DFT results

AgIn2 (C2/m, No. 12)
functional: LAK
D(E) averaged from about 0.2 eV below to about 0.2 eV above EF: 0.283 states/eV per atom
average Fermi velocity: 11.24 10⁵ m/s

GeTiCSn (P3m1, No. 156), lattice fixed to that of GeSiCSn
functional: DFT (PBE)
remark: doubtful
D(E) averaged from about 0.2 eV below to about 0.2 eV above EF: 0.308 states/eV per atom

nickel orthotellurate (R3, No. 146)
functional: PET-OMat-S (machine-learned potential)
atomic volume: 11 Å3/atom
observed: volume = 10.37 Å³/atom (292 K, diffraction)

Fe2PtPd (Pmmm, No. 47), lattice fixed to that of Fe2PtNi
functional: DFT (PBEsol)
D(E) averaged from about 0.2 eV below to about 0.2 eV above EF: 0.618 states/eV per atom
average Fermi velocity: 4.573 10⁵ m/s
degree of spin polarisation around EF: -28.67 %
maximum atom-resolved spin moment: 2.722 μB

SnSi5C6 (Cm), -1.2% biaxial strain in the (001) plane
functional: GFN1-xTB (tight binding)
directionally averaged hole effective mass (harmonic mean): 1.245 m_0
strain energy: 4.116 meV per atom
average in-plane normal stress (+ tensile, − compressive): -4.781 GPa

W2TeO9 (Cmmm, No. 65)
functional: SCAN
remark: doubtful
directionally averaged hole effective mass (harmonic mean): 1.767 m_0

HfNbCN (R3m, No. 160), lattice fixed to that of TiNbCN
functional: DFT (PBEsol)
calculated energy band gap: 0.0 eV

barium titanate (Amm2, No. 38)
functional: GW (G₀W₀@PBE)
calculated energy band gap: 3.7 eV
observed: BaTiO3 (perovskite, P4mm): band gap = 3.3 eV (approximate)